Simulation summary

When ordered Sn₀.₂Si₀.₈C (space group I4̄, no. 82) is calculated with HSEsol, the computed Eg (direct) is 2.950 eV.
We ran r2SCAN+D3(BJ)-ATM on RhKTe₂ (space group P3̄m1, no. 164) and found that its computed Eg (direct) is 1.128 eV.
When Ba₄N₂HI (space group R3̄m, no. 166) is calculated with HSE06 hybrid DFT, the computed Eg (direct) is 2.065 eV.
When ordered AlP₀.₂As₀.₈ (space group I4̄m2, no. 119) is calculated with rev-vdW-DF2, the computed Eg (direct) is 1.675 eV.
Experimentally, unstrained BAs (zinc blende, F-43m) has a smallest direct gap of 4.12 eV (300 K, spectroscopic ellipsometry). We ran DFT (PBEsol) on cubic BAs (space group F4̄3m, no. 216) ([110]–[001] shear strain: +3.6%) and found that its computed Eg (direct) is 2.759 eV.
When AlBAs₂ (space group P4̄m2, no. 115) (uniaxially strained by -0.8% along [001]) is calculated with HSE06 hybrid DFT, the computed Eg (direct) is 1.412 eV.
We ran HSE06 hybrid DFT on NbTa₂K₃O₉ (space group P3̄m1, no. 164) and found that its computed Eg (direct) is 3.466 eV.
Measurements on unstrained MgSe (zincblende, F-43m) find a band gap of 4.0 eV. We ran r2SCAN-L on B4 MgSe (+3.6% equibiaxial strain in (112̄0)) and found that its computed Eg (direct) is 2.771 eV.
We ran GW (G0W0 from r2SCAN) on Al₅ScN₆ (space group P4̄m2, no. 115) (-1.6% equibiaxial strain in (110)) (remark: doubtful: the result may have an error that comes from the set-up or the analysis) and found that its computed Eg (direct) is 4.187 eV.
We ran r2SCAN meta-GGA on GaNbCl₆ (space group R3̄, no. 148) and found that its computed Eg (direct) is 1.489 eV.
When Nb₂SrBa₃O₉ (space group P3̄m1, no. 164) (+2.4% equibiaxial strain in (0001)) is calculated with HSE06 hybrid DFT, the computed Eg (direct) is 4.291 eV.
When ordered Cd₀.₂₅Zn₀.₇₅Te (space group R3m, no. 160) (+4.5% [112̄0] uniaxial strain, lateral dimensions fixed) is calculated with HSE06 hybrid DFT, the computed Eg (direct) is 1.692 eV.
When Zn₄CdMgTe₆ (space group P3m1, no. 156) is calculated with DFT-LDA, the computed Eg (direct) is 1.009 eV.
When ordered Mg₀.₄Cd₀.₂Zn₀.₄Se (space group I4̄m2, no. 119) (lattice parameters set to Mg₂CdZn₂S₅ values) is calculated with HSE06 hybrid DFT, the computed Eg (direct) is 3.123 eV.
We ran HSE06 hybrid DFT on Sc₂CS (space group P6₃/mmc, no. 194) (remark: doubtful) and found that its computed Eg (direct) is 1.346 eV.
We ran r2SCAN meta-GGA on Al₂InBP₄ (space group R3m, no. 160) (pressurized to 16 GPa) (remark: doubtful: the gap is so narrow that the bands may be crossed or inverted) and found that its computed Eg (direct) is 0.517 eV.
Experimentally, TiO2 (anatase, I41/amd) has a smallest direct gap of 3.98 eV (experiment quoted from earlier work). We ran SCAN0 on TiO2(B) (space group C2/m) and found that its computed Eg (direct) is 5.669 eV.
We ran HISS on Be4Te3Se (space group Amm2) (+3% biaxial strain in the (010) plane) and found that its computed Eg (direct) is 2.568 eV, its E(ε) − E(0) is 13.39 meV atom⁻¹ and its mean in-plane stress σ∥ (positive = tensile) is 3.169 GPa.
We ran r2SCAN meta-GGA on Ca3S2Se (space group P-3m1) and found that its computed Eg (direct) is 3.330 eV.
As measured, Te (P3121) has a band gap of 0.33 eV (0 K). We ran HISS on Te (space group P41) and found that its computed Eg (direct) is 1.308 eV.
When Ag4Au2TaNbS8 (space group P-4m2) (-1% biaxial strain in the (001) plane) is calculated with r2SCAN meta-GGA, the computed Eg (direct) is 1.777 eV.
We ran HSE06 hybrid DFT on SnZnSc₂O₆ (space group R3, no. 146) (uniaxially strained by -1% along [0001]) and found that its computed Eg (direct) is 4.890 eV.
We ran SCAN on CdSr₂O₃ (space group Immm, no. 71) and found that its computed Eg (direct) is 2.594 eV.
When InKC₂O₆ (space group R3̄, no. 148) (+0.8% equibiaxial strain in (0001)) is calculated with HISS, the computed Eg (direct) is 7.179 eV, the E(ε) − E(0) is 0.661 meV atom⁻¹ and the mean in-plane stress σ∥ (positive = tensile) is 1.015 GPa.